Calculated properties

Crystal  Symmetry  System  Functional  Remark  Result  lab value
ZnSnO3(010) surface  Pnc2  11.7 Å film  r²SCAN  -  calculated band gap 1.40 eV  bulk ZnSnO3 (R-3): band gap 3.7 eV (powder, optical absorption)
Fe6Co5Ni  -  (10-10)-cut slab, about 10 Å thick ({211} on the underlying cubic axes), with Pt for the outermost Fe  HSE06  -  calculated band gap 0.00 eV  -
OsCd2C6N6  P-31m  neutral N-site vacancy, 30-atom cell  SCAN+rVV10  -  net spin moment of the cell 1.001 μB; largest spin moment on one atom 0.252 μB  -
La3PAs2(001) surface  Immm  12.9 Å film  HSE06  doubtful: the gap is so narrow that the bands may be crossed or inverted  calculated smallest direct gap 0.550 eV  -
Zr3AlC2 MAX phase  P63/mmc  Sb incorporated on the Zr sublattice (6-fold site), 1 in 18  GGA-PBEsol  -  density of states within about 0.4 eV of the Fermi level 0.363 states/eV per atom  -
Cu2SnP2  P-3m1  (10-11) surface, 8.8 Å film  HISS  -  calculated band gap 0.00 eV  -
Pd2AgSn4  R-3m  Ga incorporated on the Sn sublattice (10-fold site), 1 in 16  GGA-PBEsol  -  density of states within about 0.4 eV of the Fermi level 0.380 states/eV per atom  -
Cu3AsS4  P-43m  Nb incorporated on the Cu sublattice, 1 in 12  LDA  doubtful: it includes the strain energy of another functional's geometry  substitution energy -0.92 eV  -